At the DFT-r2SCAN level, tetragonal RuNiIr in I4mm (on the lattice of RuNiCu) shows a theoretical band gap Eg of 0.00 eV. At the PET-OMAD-S (machine-learned potential) level, Hg3CdS4 in P-43m shows a V/N of 25.2 A^3/atom. At the r²SCAN+rVV10 level, rhombohedral Ge₃TeSe₈ in R3̄m (on the lattice of Sn3TeSe8) (remark: without LO-TO splitting) shows an ω_max(Γ) of 257 1/cm. At the PBEsol+D3(BJ) level, tetragonal Ba₂BeN₂ in I4/mmm (-1.5% uniaxial strain along [100]) shows a softest optical mode frequency at q = 0 (negative if unstable) of 57.96 1/cm. According to DFT-r2SCAN, orthorhombic IrCuGaAl in Cmme has a formation enthalpy of -0.56 eV/atom. At the SevenNet-l3i5 (machine-learned potential) level, orthorhombic W₂CuNi in Pmm2 shows a softest optical mode frequency at q = 0 (negative if unstable) of -34.02 1/cm. According to DFT-HSE06, AgTe2S in Cm has a DOS within ~0.2 eV of EF of 0.269 states/eV per atom and an avg. Fermi velocity vF of 5.444 10⁵ m/s. According to mBEEF, rhombohedral SrLiCu₂ in R3̄m has an avg. Fermi velocity vF of 6.205 10⁵ m/s. At the r²SCAN+SOC level, monoclinic Ti₂TaAl₃ in P2/m shows a DOS within ~0.4 eV of EF of 0.640 states/eV per atom. According to DFT (LDA), monoclinic Nb₃Ge₅As in C2 has a DOS within ~0.2 eV of EF of 0.350 states/eV per atom. According to vdW-DF2, cubic Y₂Cu₆B in Fm3̄m has a formation enthalpy of -0.04 eV/atom. According to DFT-HSE06, orthorhombic LaBiAl₂O₆ in Imm2 (-3% uniaxial strain along [100]) has a theoretical band gap Eg of 4.74 eV. According to DFT (LDA), hexagonal MoRh in P6̄m2 (on the lattice of RuRh) has a DOS within ~0.2 eV of EF of 0.824 states/eV per atom and an avg. Fermi velocity vF of 5.417 10⁵ m/s. According to GAM, Mg3Al2O6 in R3m has a directional harmonic mean hole mass ⟨1/mh*⟩⁻¹ of 3.142 mₑ. When unstrained La4Ti3O12 (R-3) is measured, a = 5.561, c = 26.24 Å (diffraction). According to DFT-r2SCAN, rhombohedral La₄Ti₃O₁₂ in R3̄ (+2.4% biaxial strain in the (11-20) plane) has a c lattice constant of 26.84 Å, a mass per unit volume of 6.129 g/cc, a mean nearest-neighbour distance of 2.022 Å, a minimum first-shell coordination distance d_min of Ti of 1.865 Å, a distance from titanium to the furthest atom in its first coordination sphere of 2.157 Å and a strain along the (112̄0) plane normal of -1.641 %. According to DFT-r2SCAN, Sc6Bi2SbS3 in C2/m has a V/N of 21.7 A^3/atom.